How well do first-principles methods describe alpha-LiNH2 (I-4)?

### Volume
| source | value | notes |
|---|---|---|
| PET-OMAD-S (machine-learned potential) | 7.7 Å³/atom | calculated |
| MACE-MPA-0 (machine-learned potential) | 8.391 Å³/atom | calculated |
| PBEsol+SOC | 7.702 Å³/atom | calculated |
| GGA-PBE | 8.2 Å³/atom | calculated |
| r2SCAN+D4 | 7.695 Å³/atom | calculated |
| r2SCAN+rVV10 | 7.67 Å³/atom | calculated |
| PET-MAD-S 1.6 (machine-learned potential) | 7.79 Å³/atom | calculated |
| GGA-PBEsol | 7.65 Å³/atom | calculated |
| HSE06 | 7.96 Å³/atom | calculated |
| r²SCAN | 7.83 Å³/atom | calculated |
| expt. | 8.15 Å³/atom | diffraction |
| expt. | 8.13 Å³/atom | diffraction |

### Lattice constant c
| source | value | notes |
|---|---|---|
| r²SCAN | 10.22 Å | calculated |
| GGA-PBEsol | 10.24 Å | calculated |
| expt. | 10.256 Å | tetragonal |
| expt. | 10.22 Å | tetragonal |
| expt. | 10.278 Å | - |

### Lattice constant a
| source | value | notes |
|---|---|---|
| r²SCAN | 4.912 Å | calculated |
| GGA-PBEsol | 4.904 Å | calculated |
| expt. | 5.01 Å | tetragonal |